DFT results

| formula | symmetry | system | method | remark | cell volume per atom [Å^3/atom] | expt. |
|---|---|---|---|---|---|---|
| ScSi<sub>2</sub>NbO<sub>8</sub> | I-4, #82 | - | r²SCAN | - | 9 | - |
| Cu<sub>4</sub>ZnAl | C2/m, #12 | +0.75% biaxial strain in the (100) plane | GGA-PBEsol | - | 12 | - |
| A15 Nb<sub>3</sub>Ir | - | - | AM05 | - | 17 | volume 16.89 Å³/atom (diffraction) |
| Si5Ge3 | P1 | - | GFN1-xTB (tight binding) | - | 21 | - |
| AcRhH<sub>6</sub> | R-3m, #166 | -1% biaxial strain in the (0001) plane | r²SCAN | - | 10 | - |
| NiAs-type ScTe | P63/mmc | - | DFT-LDA | - | 24 | - |
| CdSb<sub>2</sub>PbO<sub>6</sub> | R3, #146 | - | MACE-MPA-0 (machine-learned potential) | - | 17 | - |
| HfSc<sub>2</sub>Cu<sub>3</sub>Al<sub>6</sub> | C2/m, #12 | - | PET-MAD-S 1.6 (machine-learned potential) | - | 16 | - |
| Hg3SSe2 | P3m1 | at 4 GPa | mBEEF | - | 27 | - |
| BaSrPb<sub>2</sub>Sb<sub>2</sub>O | Imm2, #44 | - | DFT-LDA | - | 29 | - |
| platinum pernitride | Pa-3, #205 | +2.4% biaxial strain in the (001) plane | r2SCAN+D3(BJ)-ATM | - | 10 | - |
| HfZrInGa | P4mm | - | GGA-PBEsol | - | 19 | - |
| ZnHfBi | P4/nmm, #129 | - | HISS | - | 22 | - |
| Pt<sub>3</sub>Ru<sub>3</sub>GeSi<sub>2</sub> | P-62m, #189 | - | GGA-PBEsol | - | 14 | - |
| Zr<sub>2</sub>SiGeO<sub>8</sub> | I-4m2, #119 | - | DFT-LDA | - | 11 | - |
| silver metavanadate | R-3, #148 | - | GGA-PBEsol | - | 12 | AgVO3 (C2/c): volume 14.08 Å³/atom (diffraction) |
| MgAc<sub>2</sub>O<sub>4</sub> | I4/mmm, #139 | - | MACE-MPA-0 (machine-learned potential) | - | 15 | - |
| half-Heusler TiPtGe | F-43m, #216 | +1% uniaxial strain along [001] | DFT-LDA | - | 17 | - |
| Ca<sub>3</sub>InO | Pm-3m, #221 | - | LAK | - | 24 | - |
| ZrNiCu | I4mm | - | GGA-PBEsol | - | 14 | - |
| Hf2Te | I4/mmm | - | r²SCAN | - | 22 | - |
| PbGe<sub>2</sub> | P-3m1, #164 | - | GGA-PBEsol | - | 29 | - |
| KBa<sub>2</sub>SbO | P4/mmm, #123 | - | BLYP+D3 | - | 32 | - |
| BaSi<sub>6</sub>N<sub>8</sub>O | Imm2, #44 | -1.2% biaxial strain in the (001) plane | r2SCAN+rVV10+SOC | - | 12 | - |
| Ga<sub>3</sub>BAs<sub>4</sub> | P-4m2, #115 | - | HSE | - | 20 | - |
| MgAg2SnS4 | P-42m | - | mBEEF | - | 24 | - |
| CuSnPTe | R3m, #160 | - | GGA-PBEsol | - | 25 | - |
| BaSrCaFeO<sub>5</sub> | Imm2, #44 | at 8 GPa | PET-OMat-S (machine-learned potential) | - | 14 | - |
| Zr<sub>2</sub>CuAs<sub>4</sub> | P-4m2, #115 | - | r²SCAN | - | 19 | - |
| hafnium molybdate | P-3m1, #164 | -1.2% biaxial strain in the (0001) plane | r2SCAN+rVV10 | doubtful: it relaxed to a cell whose proportions differ from the given one's by over 8% | 15 | - |
| Mn<sub>3</sub>Co | Pm-3m, #221 | - | GGA-PBEsol | doubtful | 10 | - |
| AuNNb3 | Pm-3m | - | r2SCAN+D3(BJ)-ATM+SOC | - | 15 | - |